## Lu6In5SbO18 (Cm)
an optimally tuned hybrid with spin-orbit coupling results
calculated band gap: 2.7 eV

## Nb2W3Mo4 (109) surface (#139)
DFT (r2SCAN) results
surface energy per unit area: 3.1 J m-2

## BaAu2Ga2 (Pnma), (102) surface
DFT (r2SCAN) results
surface energy per unit area: 0.7 J m-2

## ZnRh2O4 (Fd-3m)
DFT (r2SCAN) results
formation energy per atom: -1.2 eV per atom

## NaSr7Ag8(AsO4)8 (Cm)
hybrid DFT (HSE06) results
remark: the magnetic order is undecided
maximum atomic magnetic moment μ_max: 0.45 μB
magnetisation μ_0M: 0.01 T

## MgCd2Te3 (#9)
the study of doping limits (r2SCAN+rVV10, against HSE06's band edges) results
E_pin(p-type) − E_VBM: 0.06 eV
E_C − E_F at the n-type doping limit: 0.00 eV

## TlHoTe2 (R-3m)
r2SCAN+rVV10 results
density: 7.66 g/cm3
E_compound − E_competing phases: -53 meV atom⁻¹
experimental value: density 7.48 g/cm³ (α-NaFeO2 type, X-ray density)

## LiMg2 (#139)
DFT (r2SCAN) results
remark: −2.29 eV and −2.42 eV on other faces
adsorption energy E_ads of Cl at the r2SCAN level: -2.62 eV

## lead hafnium oxide (#87)
DFT (r2SCAN) results
calculated band gap: 2.8 eV
experimental value: PbHfO3 (perovskite, Pbam): band gap 3.4 eV (optical measurement)

## Sc2CuSb4 (P-4m2)
r2SCAN+rVV10 results
mean atomic volume: 23 A^3/atom

## Cu2HgSiTe3S (#8)
r2SCAN+rVV10 results
density: 6.34 g/cm3
E_compound − E_competing phases: 45 meV atom⁻¹
cohesion energy: 3.25 eV per atom

## B16As8P7N (105) surface (#82)
DFT (r2SCAN) results
remark: perhaps lowered by a distortion
surface energy per unit area: 1.8 J m-2

## CsLaMgTe3 (#63)
DD-r2SCANH with spin-orbit coupling results
calculated band gap: 2.9 eV

## Fe4AlGe (P3m1), no spin
DFT (r2SCAN) results
calculated band gap: 0.0 eV

## Y3C (#166)
r2SCAN+D4 results
calculated band gap: 0.0 eV

## SrBi2O4 (#12), Sn replacing Bi
the study of a defect in HSE06 (with r2SCAN+rVV10's lattice and size correction) results
donor level below the CBM (HSE06): 1.68 eV
acceptor transition level of the defect above the valence band maximum (HSE06): 2.10 eV
deepest defect energy level above the VBM or below the CBM, whichever is closer (DFT-HSE06): 1.68 eV

## Ba2Sc2O5 (#55)
DFT (r2SCAN) results
formation energy per atom: -3.4 eV per atom

## dithorium trisulfide (201) surface (#62)
DFT (r2SCAN) results
surface energy per unit area: 0.9 J m-2

## Cu2CdGeTeSe3 (Cm)
the study of doping limits (r2SCAN+rVV10, against HSE06's band edges) results
E_C − E_F at the n-type doping limit: 0.22 eV
E_pin(p-type) − E_VBM: -0.02 eV
lesser of the p-type doping limit above E_V and the n-type doping limit below E_C: -0.02 eV

## monoclinic aluminium niobate (111) surface
DFT (r2SCAN) results
surface energy per unit area: 0.7 J m-2

## CaAu3Sn2 (C2/m)
DFT (r2SCAN) results
magnetic moment: 0.0 μ_B/atom

## La2AgSi3 (#69)
DFT (r2SCAN) results
formation energy per atom: -0.7 eV per atom

## SrPdGa3 (#63), neutral vacant Sr site, Sr-rich regime
DFT (PBEsol) results
formation energy E_f: 3.5 eV

## orthorhombic calcium zirconium oxide (#62), element: O
DFT (r2SCAN) results
avg. screening shift (O 1s): 1.58 eV